| Crystal | Space group | Method | Remark | Result | measured |
|---|---|---|---|---|---|
| Mn2O(PO4) | C2/c | r2SCAN+U | - | largest atomic moment 4.22 μB; magnetisation 0.00 T; lead of parallel spins over the best other order -32 meV per magnetic atom | - |
| YNb4Fe6Be2 | P6/mmm | r2SCAN | - | largest atomic moment 2.28 μB; magnetisation 0.66 T; size of the spin polarisation at Fermi level 6 %; lead of parallel spins over the best other order 4 meV per magnetic atom | - |
| MoClF2 | Imma | r2SCAN | - | largest atomic moment 1.64 μB; magnetisation 0.00 T; lead of parallel spins over the best other order -58 meV per magnetic atom | - |
| LuVO3 | R-3 | r2SCAN | - | largest atomic moment 1.55 μB; magnetisation 0.40 T; lead of parallel spins over the best other order 1 meV per magnetic atom | LuVO3 (distorted perovskite, Pnma): ordered moment = 1.18 μB (for V, 4.2 K, neutron diffraction) |
| CuCo2S3 | Cc | r2SCAN | - | largest atomic moment 1.97 μB; magnetisation 0.01 T; size of the spin polarisation at Fermi level 10 %; lead of parallel spins over the best other order -178 meV per magnetic atom | - |
| FeH2B2O5 | Cm | r2SCAN+U | - | largest atomic moment 3.45 μB; magnetisation 0.00 T; lead of parallel spins over the best other order -1 meV per magnetic atom | - |
| Cr2S2Cl | Pnma | r2SCAN+rVV10 | - | largest atomic moment 3.36 μB; magnetisation 0.88 T; size of the spin polarisation at Fermi level 100 %; lead of parallel spins over the best other order 5 meV per magnetic atom | - |
| MnI2 | Pna2_1 | r2SCAN+U+rVV10 | - | largest atomic moment 4.50 μB; magnetisation 0.00 T; lead of parallel spins over the best other order -30.7 meV per magnetic atom | MnI2 (hexagonal, P-3m1): ordered moment = 4.6 μB (for Mn, neutron diffraction) |
| RbFeAlF7 | P4mm | r2SCAN | - | largest atomic moment 3.95 μB; magnetisation 0.00 T; lead of parallel spins over the best other order -181 meV per magnetic atom | - |
| Ca2La3Fe3O12 | P1 | r2SCAN | - | largest atomic moment 3.68 μB; magnetisation 0.00 T; lead of parallel spins over the best other order -117 meV per magnetic atom | - |
| K2FeScO4 | I-4 | r2SCAN+rVV10 | - | largest atomic moment 3.67 μB; magnetisation 0.00 T; lead of parallel spins over the best other order -4 meV per magnetic atom | - |
| Li2Mn3V2F12 | P312 | PBE | - | largest atomic moment 4.22 μB; magnetisation 0.45 T; lead of parallel spins over the best other order -40 meV per magnetic atom | - |
| Rb2MnCl4 | I4/mmm | r2SCAN+rVV10 | - | largest atomic moment 4.37 μB; magnetisation 0.00 T; lead of parallel spins over the best other order -56 meV per magnetic atom | ordered moment = 4.4 μB (tetragonal, for Mn, 4.2 K) |
| CeRhBi | Pnma | r2SCAN | - | largest atomic moment 0.85 μB; magnetisation 0.00 T; size of the spin polarisation at Fermi level 0.0 %; lead of parallel spins over the best other order -6 meV per magnetic atom | - |
| LiEu2AlO4 | P2_1/m | PBE | - | largest atomic moment 6.72 μB; magnetisation 1.56 T; size of the spin polarisation at Fermi level 100 %; lead of parallel spins over the best other order 2 meV per magnetic atom | - |
| Ac4NiMn2PdO12 | R-3 | r2SCAN+U | - | largest atomic moment 2.95 μB; magnetisation 0.46 T; lead of parallel spins over the best other order 39 meV per magnetic atom | - |
| IrO2F2 | I4_1md | r2SCAN | - | largest atomic moment 0.67 μB; magnetisation 0.00 T; lead of parallel spins over the best other order -93.9 meV per magnetic atom | - |
| CuCo4S4 | P-42m | r2SCAN | - | largest atomic moment 2.13 μB; magnetisation 0.40 T; size of the spin polarisation at Fermi level 69 %; lead of parallel spins over the best other order -74.2 meV per magnetic atom | - |
| Cr3Co2AsN | Fd-3m | LDA | the magnetic order is undecided | largest atomic moment 0.72 μB; magnetisation 0.00 T; size of the spin polarisation at Fermi level 0.0 %; lead of parallel spins over the best other order 0.0 meV per magnetic atom | - |
| Mn3TiTe4 | P-3m1 | r2SCAN | - | largest atomic moment 4.43 μB; magnetisation 0.00 T; lead of parallel spins over the best other order -117.1 meV per magnetic atom | - |
| TcCl4 | Cmce | r2SCAN+rVV10 | - | largest atomic moment 1.81 μB; magnetisation 0.00 T; lead of parallel spins over the best other order -58 meV per magnetic atom | - |
| Fe6RhP | I4/mmm | r2SCAN | - | largest atomic moment 2.94 μB; magnetisation 2.11 T; size of the spin polarisation at Fermi level 41 %; lead of parallel spins over the best other order 156 meV per magnetic atom | - |
| NH4VCl3 | P-43m | r2SCAN+rVV10 | - | largest atomic moment 2.45 μB; magnetisation 0.00 T; lead of parallel spins over the best other order -70 meV per magnetic atom | - |
| Ca2Mn3O8 | R-3m | r2SCAN | the magnetic order is undecided | largest atomic moment 2.55 μB; magnetisation 0.70 T; lead of parallel spins over the best other order 0.0 meV per magnetic atom | Ca2Mn3O8 (C2/m): ordered moment = 2.5 μB (for Mn, give or take 0.2, the larger of two Mn sites' moments, at 4 K, by neutron diffraction, on a powder) |